DFT results

When Co2 Ge1 Ni1 Si1 (No. 156) is calculated with PET-OMat-S (machine-learned potential) (remark: without LO-TO splitting), the top zone-centre optical mode is 444 cm-1.

When a neutral vacant aluminum site (Va(Al)) (next to 3 As and 1 P) in ordered AlP0.5As0.5 (No. 156) (36 atoms/cell) is calculated with PBE+D4, the M_tot per cell is 1.072 μB and the highest spin moment of any atom is 0.468 μB.

We ran GFN1-xTB (tight binding) on a neutral molybdenum antisite on the tungsten site (Mo(W)) (site 2 of 2) in Mo1 Nb1 S8 W2 (No. 25) (24 atoms/cell) and found that its DOS near EF (about ±0.4 eV) is 0.321 states/eV per atom.

We ran HSE06@PBE on the (110) HP3-silicon(IV) sulfide surface (d_slab = 8.0 Å) and found that its ionization potential is 7.52 eV.

When silver substituting for nickel (Ag(Ni)) (next to 4 Ni and 6 Si) in Co1 Ni3 Si4 (No. 31) (x_Ag = 16.7%) is calculated with LDA, the DOS near EF (about ±0.4 eV) is 0.282 states/eV per atom.

We ran vdW-DF2 on a neutral S vacancy (next to 2 Ge and 1 Sn) in SnGeSSe (Pm) (32-atom cell) and found that its calculated largest gap near EF is 0.535 eV and its calculated gap between the highest occupied and lowest unoccupied levels is 0.535 eV.

We ran r2SCAN on Hf1 N4 Si2 (No. 122) and found that its calculated band-gap energy is 3.63 eV.

When the (001) surface of WPt (Pmma) (10.0 Å film) is calculated with SevenNet-l3i5 (machine-learned potential), the surface energy γ is 1.44 J/m^2.

When a sheet of HfSSe (P3m1) (1 layer) is calculated with PBE+D3(BJ), the hole effective mass (harmonic mean over directions) is 0.205 m₀.

We ran PBE on a neutral As interstitial in Al4AsP3 (P-43m) (32-atom cell) and found that its highest spin moment of any atom is 0.154 μB.

We ran RPBE on the (100) Mg5 O6 Zn1 surface (No. 12) (d_slab = 19.0 Å) and found that its CBM depth below vacuum is 1.09 eV.

We ran PBE on La1 Pd2 Sb2 (No. 129) and found that its cell volume per atom is 23.4 Å3/atom.

As measured, FeTi (Pm-3m) has a volume of 13.18 Å³/atom (diffraction). We ran PBEsol on FeTi (Pm-3m) and found that its cell volume per atom is 12.4 Å3/atom.

When a neutral Ga vacancy (next to 9 Al and 3 Ga) in GaAl (Pm) (32-atom cell) is calculated with PBEsol, the mean outward NN displacement Δr around the defect is -0.068 Å and the maximum host-atom displacement is 0.163 Å.

When ordered SnAs0.75P0.25 (No. 221) is calculated with PBE, the cell volume per atom is 23.9 Å3/atom.

When a neutral Ta vacancy in TaWAl6 (P4/mmm) (32-atom cell) is calculated with PBEsol, the mean outward NN displacement Δr around the defect is -0.043 Å and the maximum host-atom displacement is 0.130 Å.

We ran PET-OMat-S (machine-learned potential) on a neutral vacant tellurium site (Va(Te)) in zinc telluride (32-atom simulation cell, Zn-rich chemical potentials) and found that its E_form is 2.00 eV.

We ran RPBE on Ag1 I4 Na3 (No. 215) and found that its hole effective mass (harmonic mean over directions) is 1.481 m₀, its arithmetic mean of the Voigt and Reuss shear moduli is 2.49 GPa, its VRH-averaged elastic modulus E is 6.98 GPa, its frequency of the highest optical mode at Γ in the computed cell is 163.2 cm-1 and its formation energy referenced to the F-43m phases of AgI and NaI is 3.776 meV per atom.

In the lab, bulk GaAs (sphalerite, F-43m) shows a band gap of 1.43 eV (at Γ). We ran PBE+D3(BJ) on the (110) gallium monoarsenide surface (d_slab = 16.0 Å) and found that its calculated minimum direct band gap is 0.859 eV.

We ran LDA on As5 Ga2 In4 P1 (No. 8) and found that its cell volume per atom is 25.3 Å3/atom.

We ran LDA on phosphorus substituting for carbon (P(C)) in magnesium dicarbide (No. 139) (substitution level 1/16) (remark: doubtful) and found that its M_tot per cell is 0.250 μB and its highest spin moment of any atom is 0.018 μB.

When nitrogen substituting for sulfur (N(S)) in iron diindium tetrasulfide (No. 141) (substitution level 1/16) is calculated with PBEsol, the substitutional energy is 2.07 eV.

In the lab, bulk CaMoO4 (tetragonal scheelite, I41/a) shows a band gap of 3.79 eV (powder, UV-vis diffuse reflectance). We ran PBEsol on the (001) face of powellite (calcium molybdenum oxide) (d_slab = 11.3 Å) and found that its calculated minimum direct band gap is 3.287 eV.

When the (001) bcc elemental iron surface (d_slab = 8.5 Å) is calculated with LDA, the DOS near EF (about ±0.2 eV) is 1.482 states/eV per atom, the degree of spin polarisation around EF is -29.82 % and the highest spin moment of any atom is 2.865 μB.

In the lab, NiSi (Pnma) shows a formation enthalpy of -20.6 kcal/mol (298 K). When nickel monosilicide (No. 59) is calculated with PBEsol, the enthalpy of formation is -0.54 eV per atom.

We ran PBE+D3(BJ) on a 2D sheet of Nb1 Re1 S6 W1 (No. 8) (2-layer stack) and found that its mean NN distance is 2.402 Å, its thickness d from the bottommost to the topmost atom is 9.275 Å and its mean interlayer distance is 6.054 Å.

When the (0001) corundum-type diindium trioxide surface (d_slab = 9.7 Å) is calculated with PBE (remark: doubtful: it includes the strain energy of another functional's geometry), the surface energy γ is 1.12 J/m^2.

When Cl3 H1 K2 Na2 (No. 139) is calculated with PBE, the CBM effective mass is 1.34 m₀.

We ran PBE on the (11-20) Pb1 Sn1 Te2 surface (No. 166) (d_slab = 4.5 Å) and found that its CBM depth below vacuum is 3.71 eV.

When the (100) surface of orthorhombic MgSiN2 (Pna21) (13.2 Å film) is calculated with PBE, the CBM depth below vacuum is 2.50 eV.

We ran PBE on Ta substituting for W in WMoO6 (P4mm) (1 in 4) (remark: doubtful: the cell's symmetry or starting geometry may have kept it from a lower structure) and found that its calculated largest gap near EF is 0.511 eV and its calculated gap between the highest occupied and lowest unoccupied levels is 0.000 eV.

When the (100) Ge3 La1 Rh1 surface (No. 107) (d_slab = 6.6 Å) is calculated with LDA, the DOS near EF (about ±0.2 eV) is 0.380 states/eV per atom.